Computed values

Within r2SCAN, Fe2Co3Ge (space group P-3m1, No. 164) is found to have an atomic volume of 11.6 Å3/atom. Pb2SnGeS5 (space group Cmc21, No. 36) was studied in r²SCAN+rVV10, where its atomic volume equals 24.4 Å3/atom. Within r2SCAN, La2NiPdC (space group P4/mmm) is found to have an atomic volume of 20.5 Å3/atom. Within r2SCAN, Hf5Fe6Al (space group Immm) is found to have an atomic volume of 14.6 Å3/atom. In the lab, MgH2P2O6·4H2O (P-1) shows a volume of 9.35 Å³/atom (223 K, diffraction). Within r²SCAN+rVV10, MgH2P2O6·4H2O (space group P-1, No. 2) is found to have an atomic volume of 9.0 Å3/atom. NaLiThF6 (space group P42nm, No. 102) was studied in r2SCAN, where its atomic volume equals 14.6 Å3/atom. When Rb0.5Li0.5NdMo2O8 (C2/c) is measured, the volume is 14.05 Å³/atom (diffraction). ordered Rb0.5Li0.5NdMo2O8 (space group C2/c, No. 15) was studied in r2SCAN, where its atomic volume equals 14.1 Å3/atom. K2Cu2TeO6 (space group C2/m, No. 12) was studied in r²SCAN+U, where its atomic volume equals 14.2 Å3/atom. Within r2SCAN, CrCoB (space group Pnma, No. 62) is found to have an atomic volume of 9.2 Å3/atom. Within r²SCAN+rVV10, AlPTe4 (space group P-42c) is found to have an atomic volume of 34.7 Å3/atom. Sc5Cu (space group C2/m, No. 12) was studied in r2SCAN, where its atomic volume equals 22.4 Å3/atom. Within r²SCAN+rVV10, C30H26N8NiO4S6 (space group P-1, No. 2) is found to have an atomic volume of 10.7 Å3/atom. Y3CuAl3Sn2 (space group P-62m) was studied in r2SCAN, where its atomic volume equals 21.8 Å3/atom. BaAu9Zn3 (space group C2/m, No. 12) was studied in r2SCAN, where its atomic volume equals 18.6 Å3/atom. Within r2SCAN, ordered Sr0.5Ca0.5AgZn (space group P-3m1, No. 164) is found to have an atomic volume of 24.2 Å3/atom. Within r²SCAN+rVV10, Y4Sb3As (space group Cmmm) is found to have an atomic volume of 28.2 Å3/atom.